Calculated properties

V2SiGe [Pmmm] | WC | density of states N(E) averaged over approximately E$_{F}$ ± 0.2 eV 0.700 states/eV per atom | average v$_{F}$ 4.102 10⁵ m/s
monoclinic Ga$_{3}$Al$_{3}$N$_{5}$P [Cm] | PBEsol | theoretical E$_{g}$ 0.00 eV
GeSi7 [R3], -3% biaxial strain in the (0001) plane | LDA | density of states N(E) averaged over approximately E$_{F}$ ± 0.2 eV 0.149 states/eV per atom
rhombohedral PbSnSSe [R3m] | PBEsol | energy per atom referenced to the P2/m atomic arrangement -10.36 meV/atom
orthorhombic CoZnSiO$_{4}$ [Imma] | PBEsol | net magnetic moment μ 0.00 μB/atom
La2WO6 [I-42m], +2% biaxial strain in the (001) plane | PBEsol | a-axis length 4.341 angstrom | cell length c 15.87 angstrom | D$_{calc}$ 6.192 g/cm^3 | mean NN distance 2.073 angstrom | minimum first-shell coordination distance d$_{min}$ of W 1.788 angstrom | distance from tungsten to the furthest atom in its first coordination sphere 1.788 angstrom
orthorhombic Ni$_{4}$SiGe$_{3}$ [Pmn2$_{1}$], ε_[001] = +1.5%, uniaxial | r2SCAN | distance from silicon to the furthest atom in its first coordination sphere 2.421 angstrom | mean transverse strain ε$_{trans}$ -0.508 %
SrCaAsI [Pmm2] | PBEsol | E$_{form}$ -1.16 eV per atom
rhombohedral PtNi [R-3m] | rVV10 | net magnetic moment μ 0.50 μB/atom; vs lab value: PtNi (disordered, Fm-3m): saturation moment per atom = 0.25 μB (disordered, vibrating sample magnetometer)
monoclinic GeSi$_{2}$O$_{6}$ [C2], biaxially strained by +2% in the (001) plane | PBEsol (remark: doubtful) | distance from oxygen to the furthest atom in its first coordination sphere 1.760 angstrom
rhombohedral GaAlO$_{3}$ [R-3] | PBE | E$_{form}$ -2.41 eV per atom
monoclinic PtPdNi$_{2}$Si$_{4}$ [Pm] | LAK (remark: doubtful: it includes the strain energy of another functional's geometry) | E$_{form}$ -0.36 eV per atom
rocksalt NbC [Fm-3m], biaxially strained by -4.5% in the (111) plane | PBE | atomic volume 10.6 Å^3/atom; vs lab value: unstrained NbC (Fm-3m): volume = 11.16 Å³/atom (diffraction)
orthorhombic In$_{2}$VPO$_{8}$ [Amm2], biaxially strained by +3.6% in the (001) plane | PBEsol | atomic volume 13.4 Å^3/atom
SrCuZnGe2 [I-4m2], +1.5% biaxial strain in the (001) plane | PET-MAD-S 1.6 (machine-learned potential) | energy relative to the unstrained structure 3.291 meV/atom | average in-plane stress (σ$_{xx}$ + σ$_{yy}$)/2 (tensile > 0) 1.819 GPa
monoclinic MgCd$_{2}$Zn$_{2}$O$_{5}$ [C2/m] | PBE | a-axis length 10.00 angstrom | lattice constant b 4.552 angstrom | cell length c 7.114 angstrom | D$_{calc}$ 6.605 g/cm^3 | mean NN distance 2.153 angstrom | cell angle beta (conventional cell) 134.4 degrees